Calculated properties

When unstrained Cr3C2 (Pnma) is measured, the volume is 9.02 Å³/atom (diffraction). HSE12 gives Cr3C2 in Cmcm (-1.2% uniaxial strain along [010]) a volume per atom of 8 A^3/atom.
LDA predicts that Rb2CuAuC4 in P4/mmm has a volume per atom of 23 A^3/atom.
In the lab, unstrained TeO3 (R-3c) shows a volume of 11.35 Å³/atom (diffraction). r²SCAN gives beta-TeO3 (-2.4% uniaxial strain along [0001]) a volume per atom of 12 A^3/atom.
r2SCAN+rVV10 predicts that WCo4 in I4/m has a volume per atom of 11 A^3/atom.
GGA-PBEsol predicts that ZrTiFe2Ir2Ga2 in I222 has a volume per atom of 14 A^3/atom.
GGA-PBEsol gives Y4Rh2Co2BC in I4/mmm (-0.5% uniaxial strain along [001]) a volume per atom of 17 A^3/atom.
HSE06 predicts that La4Ru4AlGa in C2 (-2.4% biaxial strain in the (100) plane) has a volume per atom of 22 A^3/atom.
r²SCAN predicts that Ca2HfSe4 in I4/mmm has a volume per atom of 28 A^3/atom.
GGA-PBEsol gives Ti5Au in P4/mmm a volume per atom of 17 A^3/atom.
GAM predicts that Mg3CdPbSeTe4 in Cm has a volume per atom of 37 A^3/atom.
GGA-PBEsol predicts that Hf2FeCo6 in C2/m (+2% biaxial strain in the (010) plane) has a volume per atom of 13 A^3/atom.
When unstrained C18H12N4 (P-1) is measured, the volume is 11.19 Å³/atom (295 K, diffraction). r2SCAN+D3(BJ) predicts that C18H12N4 in P-1 (-1.5% biaxial strain in the (001) plane) has a volume per atom of 10 A^3/atom.
GGA-PBEsol predicts that Zn3InAlSe6 in R3 (+1.5% biaxial strain in the (0001) plane) has a volume per atom of 25 A^3/atom.
SevenNet-0 (machine-learned potential) predicts that Zr9Pd11 in I4/m has a volume per atom of 19 A^3/atom.
In the lab, C18H10Cl2O2S2 (P-1) shows a volume of 11.20 Å³/atom (130 K, diffraction). r2SCAN+D4 predicts that C18H10Cl2O2S2 in P-1 has a volume per atom of 11 A^3/atom.
As measured, unstrained NaNbS2 (P63/mmc) has a volume of 17.81 Å³/atom (diffraction). GGA-PBEsol gives NaNbS2 in P-6m2 (-1% biaxial strain in the (0001) plane) a volume per atom of 17 A^3/atom.